{"compound": "Zn₇AlOF₁₅", "space_group": "Pmm2, orthorhombic", "method": "derived from HSE06, and from the study of self-trapping (r²SCAN+rVV10, with the carrier's self-interaction removed)", "calculated band gap less the depth of the self-trapped hole's level [eV]": 1.64}
{"compound": "two-layer pseudowollastonite (calcium metasilicate)", "method": "SCAN", "volume [Å³ per atom]": 13, "measured": "volume = 13.27 Å³/atom (diffraction)"}
{"compound": "zinc silicon nitride (ZnSiN₂)", "space_group": "P3m1, trigonal", "method": "HSE", "calculated least direct gap [eV]": 2.09, "density [g/cm³]": 4.64, "energy above competing phases [meV/atom]": 471}
{"compound": "AgTi₃Se₆", "space_group": "P3̄1m, trigonal", "method": "HSEsol", "density [g/cm³]": 5.59, "energy above competing phases [meV/atom]": 27}
{"compound": "m-Ni₄B₃", "system": "slab: large", "method": "r²SCAN", "adsorption energy of N by r2SCAN [eV]": -0.68}
{"compound": "Bi₁₃O₂₀", "space_group": "R3, rhombohedral", "system": "(123̄2) slab", "method": "r²SCAN", "remark": "perhaps lowered by a distortion", "surface energy [J/m²]": 0.5}
{"compound": "YbNiBi2", "space_group": "P4/nmm", "system": "(001) surface", "method": "RPBE", "remark": "relaxed again to a volume 10% larger than its try's", "adsorption energy of C by RPBE [eV]": 3.98, "adsorption energy of O by RPBE [eV]": -0.49, "adsorption energy of C less that of O by RPBE [eV]": 4.47}
{"compound": "Hf3ZrAsN4Te", "space_group": "P-3m1", "method": "r²SCAN", "volume [Å³ per atom]": 16}
{"compound": "TiPd₄Zn₃", "space_group": "P2₁, monoclinic", "method": "r²SCAN", "bulk modulus [GPa]": 157}
{"compound": "KInS₂", "space_group": "I4/mcm, tetragonal", "system": "(110) slab, against: water", "method": "band alignment (HSE06, as a correction to r²SCAN+rVV10)", "remark": "about 1.5 eV more on a face of like energy", "limiting margin for splitting neutral water by HSE06 at the most stable face [eV]": -1.05}
{"compound": "Cr₉S₁₄", "space_group": "P6/m, hexagonal", "method": "r²SCAN", "energy of formation [eV per atom]": -0.9}
{"compound": "Cu11ZnGa4", "space_group": "Pmm2", "method": "r²SCAN", "energy of formation [eV per atom]": -0.1}
{"compound": "Cs₅Th₄Ir₁₂Si₈B₄", "space_group": "Cmmm, orthorhombic", "method": "r²SCAN+rVV10", "remark": "the magnetic order is undecided", "net moment [μB per atom]": 0.0}
{"compound": "KTeOF₅", "space_group": "P4/nmm, tetragonal", "method": "HSE", "calculated least direct gap [eV]": 5.34, "calculated band gap with spin-orbit coupling [eV]": 5.32}
{"compound": "KSc₂Ti₂B₆O₂", "space_group": "P3̄m1, trigonal", "method": "r²SCAN", "net moment [μB per atom]": 0.0}
{"compound": "TbNi₃GaB", "space_group": "P6/mmm, hexagonal", "method": "r²SCAN", "density [g/cm³]": 8.94, "energy above competing phases [meV/atom]": -26, "states at Fermi level [per eV per atom]": 0.58}
{"compound": "MgFeO₂", "space_group": "P2₁/c, monoclinic", "method": "r²SCAN+U", "bulk modulus [GPa]": 169}
{"compound": "Li2WO4", "space_group": "I-4", "method": "r²SCAN", "volume [Å³ per atom]": 13, "measured": "Li2WO4 (C2/c): volume = 10.36 Å³/atom (diffraction)"}
{"compound": "Mo3Ga2N2", "space_group": "P-6m2", "method": "r²SCAN", "bulk modulus [GPa]": 229}
{"compound": "AcCuTeSe", "space_group": "P2₁/c, monoclinic", "method": "r²SCAN+rVV10", "density [g/cm³]": 7.80, "energy above competing phases [meV/atom]": 6, "cohesive energy [eV/atom]": 4.72}
{"compound": "Zr₈Os₁₃Si₃", "space_group": "P3̄m1, trigonal", "method": "r²SCAN", "energy of formation [eV per atom]": -0.5}
{"compound": "NaGe₃₀MoTe₈Se₂₄", "space_group": "R3m, rhombohedral", "method": "r²SCAN+rVV10", "remark": "the magnetic order is undecided", "largest atomic moment [μB]": 2.12, "magnetisation [T]": 0.02, "lead of parallel spins over the best other order [meV per magnetic atom]": 1}
{"compound": "GaTiW₃Si₈N₁₆", "space_group": "P6̄m2, hexagonal", "method": "r²SCAN", "bulk modulus [GPa]": 107}
{"compound": "Pt6Ga5Sn", "space_group": "P-62m", "method": "GGA-PBEsol", "volume [Å³ per atom]": 17}
{"compound": "Y₂Si₃O₃N₄", "space_group": "P4̄2₁m, tetragonal", "method": "GGA-PBEsol", "mean surface energy of the equilibrium shape [J/m²]": 1.73, "flatness of the equilibrium shape": 1.28, "elongation of the equilibrium shape": 1, "sphericity of the equilibrium shape": 0.93, "formation energy of a 5 nm particle [eV per atom]": -2.030}
{"compound": "LaRu2SiC", "space_group": "Cmcm", "method": "r²SCAN", "net moment [μB per atom]": 0.0}
{"compound": "lanthanum(III) tungstate (La₂W₃O₁₂)", "space_group": "C2/c, monoclinic", "system": "(110) slab", "method": "r²SCAN", "remark": "perhaps lowered by a distortion", "surface energy [J/m²]": 0.6}
{"compound": "Co4Ga3Al", "space_group": "I4/mmm", "method": "r²SCAN", "bulk modulus [GPa]": 185}
{"compound": "ZnBe4Se5", "space_group": "I-4", "method": "r²SCAN+rVV10", "net moment [μB per atom]": 0.0}
{"compound": "LiMgAlNb6O11", "space_group": "P21/m", "system": "(001) surface", "method": "r²SCAN", "remark": "may be polar", "surface energy [J/m²]": 1.6}
{"compound": "Rh₄GaGeAs₂", "space_group": "Pm, monoclinic", "method": "r²SCAN+rVV10", "density [g/cm³]": 9.66, "energy above competing phases [meV/atom]": 24, "cohesive energy [eV/atom]": 5.17, "states at Fermi level [per eV per atom]": 0.31}
{"compound": "NbSe₂S₂", "space_group": "C2/m, monoclinic", "method": "HSE", "calculated band gap [eV]": 1.4}